Calculated properties

PBE run on InNaSe [P4/mmm] finished: mean atomic volume = 31.9 A^3/atom
PBEsol run on LiCo2O3 [C2/c] finished: mean atomic volume = 8.3 A^3/atom
PBE run on Ruddlesden-Popper Ba2PbO4 [I4/mmm] finished: static dielectric constant = 34.8
r²SCAN run on HfWO5 [Pmn21] (remark: doubtful) finished: reciprocal of the direction-averaged inverse hole effective mass = 1.912 m_0
PBE0@PBE run on ordered Ga0.75Al0.25N [P3m1] finished: calculated energy band gap = 4.32 eV [measured: Ga0.75Al0.25N (alloy, amorphous): optical gap = 4.1 eV (film, from transmission cutoff near 300 nm, UV-visible transmission)]
r²SCAN run on Au3CuSn4 [P2/m] finished: electronic DOS in a window of about ±0.2 eV centered on the Fermi energy = 0.318 states/eV per atom
r²SCAN run on cubic HfO2 [Fm-3m] finished: unit cell dimension a = 5.034 angstrom, D_calc = 10.96 g/cm^3, average nearest-neighbor distance = 2.180 angstrom, d_min(Hf–any atom) = 2.180 angstrom [measured: a = 5.11 Å (cubic), density = 10.43 g/cm³ (cubic)]
MACE-MPA-0+D3(BJ) (machine-learned potential) run on ScBi2AlO6 [P-6m2] finished: mean atomic volume = 13.7 A^3/atom
r²SCAN run on YAlN2 [P3m1] finished: electron band mass = 0.32 m_0
LDA run on Cd2GaTaBi4 [Pmm2] finished: mean atomic volume = 33.4 A^3/atom
vdW-DF run on ZrReS4 [P-6m2] finished: electronic DOS in a window of about ±0.2 eV centered on the Fermi energy = 0.528 states/eV per atom
PBE run on VSiC2 [P63mc] finished: mean atomic volume = 11.1 A^3/atom
PBEsol run on Sb2S3, nanosheet, +0.75% biaxial strain in its plane finished: calculated energy band gap = 1.10 eV
PBE+D3(BJ) run on NbF5 [I4/m] finished: calculated energy band gap = 4.44 eV
MACE-MPA-0 (machine-learned potential) run on CoNi2Cu [R3m] finished: formation energy per atom = 0.03 eV per atom
RPBE run on Pb2HfRuO6 [P4mm] (remark: doubtful) finished: near-EF spin polarization = -44.17 %
r²SCAN+D3(BJ) run on ordered AlSe0.75S0.25 [Cm] finished: formation energy per atom = -0.87 eV per atom
PW91 run on HfTa2C3 [Immm], -1% biaxial strain in the (001) plane finished: mean atomic volume = 11.5 A^3/atom
r²SCAN+rVV10 run on ordered In0.75Ga0.25P0.25Sb0.75 [Pmm2], +3.6% uniaxial strain along [001], other dimensions held finished: calculated energy band gap = 0.00 eV
r²SCAN run on TiNbSi4 [F222] finished: mean atomic volume = 14.3 A^3/atom
r²SCAN run on WO3 [P4/nmm] (remark: without LO-TO splitting) finished: highest-frequency Γ mode without LO–TO splitting = 1056 cm^-1
SevenNet-l3i5 (machine-learned potential) run on ordered In0.2Ga0.8Sb [Cm] (remark: without LO-TO splitting) finished: highest-frequency Γ mode without LO–TO splitting = 181 cm^-1
PET-OMAD-S (machine-learned potential) run on defect chalcopyrite CdGa2Se4, +3% biaxial strain in the (001) plane finished: mean atomic volume = 25.9 A^3/atom [measured: unstrained CdGa2Se4 (I-4): volume = 25.28 Å³/atom (diffraction)]
r²SCAN run on CrNbO4 [Cmcm] (remark: not the ground state) finished: calculated energy band gap = 1.97 eV [measured: CrNbO4 (alloy, P42/mnm): band gap = 2.39 eV (UV-vis diffuse reflectance)]